Calculations on InTe (indium monotelluride) (R3m) with SevenNet-0+D3(BJ) (machine-learned potential) yield a ΔHf of -0.3 eV/atom. In the lab, InTe (I4/mcm) shows a formation enthalpy of -71.2 kJ/mol (298.15 K, direct synthesis in a calorimetric bomb).

With MACE-MPA-0 (machine-learned potential), we obtain for a substitutional Nb impurity at the Ta site (site 1 of 4) in TaSiC₂ (P3m1) (1 in 12) an energy of substitution of 0.1 eV.

With DFT (PBE), we obtain for HfZrVN3 (P3m1) (remark: doubtful) a bulk elastic modulus of 257 GPa.

With PBE0@PBE, we obtain for a sheet of Ga4SeS3 (Cm) (3 layers) (remark: doubtful) a conduction band minimum below the vacuum level of 3.4 eV.

Calculations on Co9Cu (Amm2) with DFT (PBE) yield a volume of 11 Å3/atom.

Calculations on ordered Al₀.₁₂₅In₀.₈₇₅P₀.₃₇₅As₀.₂₅Sb₀.₃₇₅ (Pm) with DFT (PBEsol) yield a volume of 29 Å3/atom.

With DFT (r2SCAN), we obtain for the (111) surface of Ru3Sb (Pm-3m) (6.8 Å film) an electronic DOS in a window of about ±0.2 eV centered on the Fermi energy of 1.510 states/eV per atom.

Calculations on Cl substituting for O (next to 1 Se and 1 V) in VSeO4 (P21/c) (6.25% Cl) with SCAN yield a calculated maximum gap around the Fermi energy of 0.416 eV and a calculated E_gap (HOMO-LUMO) of 0.000 eV.

Calculations on ordered Hf₀.₅Ti₀.₅S₂ (Cmmm) with DFT (r2SCAN) yield an a-axis length of 8.389 angstrom, a b-axis length of 8.451 angstrom and a lattice parameter c of 3.571 angstrom.

With DFT (PBEsol), we obtain for the (110) surface plane of blue gold (AuIn₂) (11.6 Å film) a calculated VBM–CBM gap of 0.0 eV. When bulk AuIn2 (Fm-3m) is measured, the band gap is 0 eV (a metal, no gap).

With DFT (r2SCAN), we obtain for Cu substituting for Ag in Li2AgIn (F-43m) (1 in 8) an electronic DOS in a window of about ±0.4 eV centered on the Fermi energy of 0.323 states/eV per atom.

Calculations on a neutral Ga vacancy (site 1 of 2) in ordered In₀.₄Ga₀.₄Al₀.₂P (Cm) (30-atom cell) with PBE+D3(BJ) (remark: doubtful: the moment doesn't fit the electron count, so bands are partly filled on this k-mesh) yield a total spin moment per cell of 1.177 Bohr magnetons and a maximum local spin moment of 0.301 Bohr magnetons.